First-principles data

Within HSE06 hybrid DFT, BaMgHg<sub>2</sub>Al<sub>2</sub> in P-3m1 (remark: without LO-TO splitting) is found to have an ω<sub>max</sub>(Γ) of 243 cm^-1.
Within SevenNet-0 (machine-learned potential), BaCu2Sn in R-3m is found to have a G<sub>H</sub> of 17.24 GPa, an E<sub>VRH</sub> of 46.09 GPa, a C11 of 87.84 GPa, a C12 of 51.10 GPa, a C13 of 27.03 GPa and a C33 of 57.86 GPa.
Within r2SCAN meta-GGA, TaZrCGe in P-6m2 is found to have a formation energy of -0.7 eV atom⁻¹.
Y<sub>2</sub>TiRh<sub>3</sub> in P4/mmm (lattice fixed to that of Sc<sub>2</sub>TiRh<sub>3</sub>) was studied in HSE06 hybrid DFT, where its computed band gap equals 0.0 eV.
Within DFT (PBEsol), In<sub>2</sub>GaAs<sub>3</sub> in P3m1 (remark: without LO-TO splitting) is found to have an ω<sub>max</sub>(Γ) of 246 cm^-1.
Within Stillinger-Weber (force field), ordered ZnS<sub>0.6</sub>Te<sub>0.4</sub> in Imm2 (remark: without LO-TO splitting) is found to have an ω<sub>max</sub>(Γ) of 456 cm^-1.
Hf<sub>4</sub>IrAu in P4/mmm was studied in DFT (PBEsol) (remark: without LO-TO splitting), where its ω<sub>max</sub>(Γ) equals 174 cm^-1.
Cd<sub>3</sub>MgS<sub>2</sub>Te<sub>2</sub> in R3m was studied in PET-OMAD-S (machine-learned potential), where its C44 equals 12.35 GPa, its isotropic Poisson ratio (VRH) equals 0.360, its longitudinal sound speed in the polycrystalline material equals 3.671 km s⁻¹, its transverse wave speed c<sub>T</sub> in a polycrystalline solid equals 1.718 km s⁻¹ and its Θ<sub>D</sub> (elastic) equals 187.8 K.
Mg2AuAg in I-4m2 was studied in LAK, where its formation energy equals -0.3 eV atom⁻¹.
Within SevenNet-0 (machine-learned potential), lithium hexafluorotitanate (Li<sub>2</sub>TiF<sub>6</sub>) in P-31m is found to have a cell volume per atom of 11 A^3/atom. Measurements on Li2TiF6 (P42/mnm) find a volume of 10.64 Å³/atom (diffraction).
chalcopyrite zinc silicon diphosphide in I-42d (ε = +1.6% along [100], all other strain components zero) was studied in DFT (PBEsol), where its computed band gap equals 1.1 eV. In experiments on unstrained ZnSiP2 (I-42d), the band gap is 2.07 eV (experimental pseudodirect gap quoted from Landolt-Börnstein).
Within HSE06 hybrid DFT, HgZnS2 in Pna21 (+2% biaxial strain in the (001) plane) is found to have a computed band gap of 1.7 eV.
Sr2PtZnN in P4/mmm was studied in DFT (PBEsol), where its density of states within about 0.2 eV of the Fermi energy equals 0.638 states/eV per atom, its G<sub>H</sub> equals 32.73 GPa, its E<sub>VRH</sub> equals 84.35 GPa, its C11 equals 102.3 GPa, its C12 equals 14.13 GPa and its C13 equals 46.05 GPa.
Sr<sub>3</sub>ZnCuO<sub>5</sub> in Imm2 was studied in DFT (PBEsol), where its density of states within about 0.4 eV of the Fermi energy equals 0.078 states/eV per atom, its G<sub>H</sub> equals 58.26 GPa, its E<sub>VRH</sub> equals 148.3 GPa, its maximum phonon frequency at Γ (simulation cell) equals 534.9 cm^-1, its isotropic Poisson ratio (VRH) equals 0.273 and its longitudinal sound speed in the polycrystalline material equals 5.759 km s⁻¹.
Zr4CSb2P in P-3m1 was studied in PET-OMat-S (machine-learned potential), where its bulk modulus B<sub>0</sub> equals 126 GPa.
Cs<sub>3</sub>La<sub>3</sub>TeS<sub>5</sub> in Cm was studied in DFT (PBEsol), where its maximum phonon frequency at Γ (simulation cell) equals 233.7 cm^-1 and its ΔE<sub>mix</sub> vs. R3m CsLaTe<sub>2</sub> and R3m CsLaS<sub>2</sub> equals 14.67 meV/atom.
Within DFT (PBEsol), silver tantalate (AgTaO<sub>3</sub>) in C2/m ((010) in-plane biaxial strain of +0.8%) is found to have a lowest zone-center optical phonon frequency (negative if imaginary) of 39.61 cm^-1, a relative permittivity ε<sub>r</sub> (electronic contribution, averaged over directions) of 5.138 and a n<sub>∞</sub> (orientational average) of 2.267.
ZrTi<sub>4</sub>MoN<sub>6</sub> in P3m1 was studied in HSE12, where its cell volume per atom equals 10 A^3/atom.
In<sub>2</sub>Al<sub>2</sub>NSb<sub>3</sub> in P3m1 was studied in PET-MAD-S 1.6 (machine-learned potential), where its G<sub>H</sub> equals 21.37 GPa, its E<sub>VRH</sub> equals 56.81 GPa, its C11 equals 79.12 GPa, its C12 equals 44.73 GPa, its C13 equals 35.11 GPa and its C33 equals 114.4 GPa.
Within r2SCAN meta-GGA, PtPd<sub>2</sub>Cd in P4/mmm is found to have a density of states within about 0.2 eV of the Fermi energy of 0.832 states/eV per atom.
Hf<sub>2</sub>Pt<sub>2</sub>AlSb in I-42d was studied in DFT (PBEsol), where its bulk modulus B<sub>0</sub> equals 152 GPa.
Within r2SCAN meta-GGA, ordered Cs<sub>0.2</sub>K<sub>0.8</sub>H in C2/m (under biaxial strain of -1.5% in the (001) plane, other dimensions fixed) is found to have an avg. NN distance r<sub>NN</sub> of 2.778 Å, a shortest Cs–X distance (X in the first shell) of 3.038 Å and a first-shell Cs bond distance (max.) of 3.042 Å.
Within GW (G0W0@PBEsol), Rb<sub>3</sub>BAs<sub>2</sub> in C2/c (pressurized to 4.5 GPa) is found to have a computed lowest direct band-gap energy E<sub>dir</sub> of 2.947 eV.
CsLiPdF<sub>6</sub> in P312 was studied in PET-OMAD-S (machine-learned potential), where its cell volume per atom equals 17 A^3/atom.